Computed values

[r2SCAN] Na2Au9Zn8 (space group No. 166): V/N = 18 Å³ per atom
[r2SCAN] ThCo2Ga2 (space group I4/mmm): V/N = 17 Å³ per atom
[HSE06] RaThF6 (space group No. 148): calculated energy gap = 9.0 eV
[PBE] CsBaVS4 (space group No. 11): mass per unit volume = 3.26 g/cm³, decomposition energy ΔEd (compound minus competing phases) = -90 meV/atom, E_coh = 4.33 eV/atom
[G0W0 with the Bethe-Salpeter equation (from r2SCAN)] Sc2(SO3)3 (space group No. 176) (remark: estimated for the indirect exciton, with the direct one at 5.64 eV): calculated optical gap E_opt from G_0W_0 plus the Bethe-Salpeter equation = 5.53 eV
[r2SCAN] α-cristobalite SiO2 (space group No. 92): modulus of rigidity (G) = 43 GPa, Young's modulus (Y) = 65 GPa [experiment: shear modulus 39.1 GPa (single crystal, Brillouin scattering), Young's modulus 65.2 GPa (Hill average of Brillouin-scattering elastic constants)]
[r2SCAN+rVV10] Lu5AgSe8 (space group No. 2): mass per unit volume = 7.51 g/cm³, decomposition energy ΔEd (compound minus competing phases) = 38 meV/atom, E_coh = 5.26 eV/atom
[PBE] MgPd2Sn (space group Fm-3m): modulus of rigidity (G) = 35 GPa, Young's modulus (Y) = 96 GPa
[r2SCAN+rVV10 with independent particles and HSE06's gap] RbNi(SeH)Se (space group No. 11), gap: HSE06, wavelength: 510, thickness: 500: polarization anisotropy of the absorption onset = 0.18 eV, linear absorption coefficient at a wavelength of 510 nm = 1.66 per μm, maximum theoretical power conversion efficiency (PCE) of a solar absorber layer 500 nm thick = 15.1 %, ion-clamped dielectric constant within the independent-particle approximation (IPA) = 5.07
[HSE06] In2HfCl6 (space group Fm-3m): calculated energy gap = 4.1 eV
[vdW-DF3-opt2] LaThI4 (space group Pmma): ΔEf = -1.2 eV/atom
[r2SCAN] SrCu2O2 (space group No. 141): modulus of rigidity (G) = 29 GPa, Young's modulus (Y) = 79 GPa
[r2SCAN+rVV10] chalcopyrite InGaP2 (space group No. 122): net magnetic moment μ = 0.0 Bohr magnetons per atom
[PBEsol+DMFT at 600 K with a fixed double counting, paramagnetic] CoRuBr6 (space group C2), double counting: fixed, kelvin: 600: paramagnetic DMFT band gap = 0.0 eV, largest screened local moment along one axis from paramagnetic DMFT = 2.4 Bohr magnetons, largest unscreened (instantaneous) local moment along one axis within DMFT = 2.50 Bohr magnetons
[r2SCAN] NiCo2S2 (space group No. 5): mass per unit volume = 6.04 g/cm³, E_coh = 4.26 eV/atom, electronic DOS g(EF) = 0.554 per eV per atom
[r2SCAN+rVV10] K2CuAuBr6 (space group No. 87), ISPIN = 1: V/N = 29 Å³ per atom